{"formula": "C4H5NO3", "sg": "P2_12_12_1", "case": "at 4 GPa", "xc": "r²SCANh", "theoretical band gap [eV]": 5.36}
{"formula": "MgPb3Se2Te2", "sg": "R3m", "xc": "HSE06", "theoretical band gap [eV]": 0.94}
{"formula": "HfZr3STe7", "sg": "P3m1", "xc": "MGGAC", "theoretical band gap [eV]": 0.00}
{"formula": "Ni2CuSn4 intermetallic", "sg": "R-3m", "xc": "r²SCAN+rVV10", "theoretical band gap [eV]": 0.00}
{"formula": "Y2Pt4CdGa intermetallic", "sg": "P-3m1", "xc": "HSE06", "theoretical band gap [eV]": 0.00}
{"formula": "MgSnSe2 (magnesium tin selenide)", "sg": "P-6m2", "case": "on the lattice of MgZnSe2", "xc": "HSE03", "theoretical band gap [eV]": 0.00}
{"formula": "ordered MoSe1.5Te0.5", "sg": "P-6m2", "xc": "HSE06+D3(BJ)", "theoretical band gap [eV]": 0.92, "experiment": "MoSe1.5Te0.5 (alloy, P63/mmc): optical gap = 1.42 eV (1 layer, photoluminescence peak)"}
{"formula": "C52H46O4", "sg": "P-1", "case": "at 2 GPa", "xc": "HSE06+D3(BJ)", "theoretical band gap [eV]": 2.49}
{"formula": "PdAgSn6 intermetallic", "sg": "R-3", "case": "on the lattice of NiAgSn6", "xc": "HSE06", "theoretical band gap [eV]": 0.00}
{"formula": "ordered CGe0.5Si0.5", "sg": "R3m", "case": "-3% biaxial strain in the (0001) plane", "xc": "mBEEF", "theoretical band gap [eV]": 0.00}
{"formula": "Zn4SiGe3O12", "sg": "Cm", "case": "+3% biaxial strain in the (010) plane", "xc": "r2SCAN", "theoretical band gap [eV]": 3.28}
{"formula": "BaPtZn3", "sg": "Pm-3m", "xc": "HSE06", "theoretical band gap [eV]": 0.00}
{"formula": "NbSe2 (niobium(IV) selenide)", "sg": "P6_3/mmc", "case": "-1% biaxial strain in the (0001) plane", "xc": "GFN1-xTB (tight binding)", "theoretical band gap [eV]": 0.00, "experiment": "unstrained NbSe2 (trigonal prismatic polymorph): band gap = 0 eV (a metal, no gap)"}
{"formula": "anti-ThCr2Si2-type Gd2BiO2", "case": "+4.5% shear strain between [100] and [001]", "xc": "HSE06", "theoretical band gap [eV]": 0.00}
{"formula": "Sn3Mo2SSe9", "sg": "P3m1", "xc": "TM", "theoretical band gap [eV]": 0.00}
{"formula": "Fe2CoMn3 intermetallic", "sg": "P2/m", "case": "-1.5% biaxial strain in the (010) plane, other dimensions held", "xc": "HSE06", "theoretical band gap [eV]": 0.00}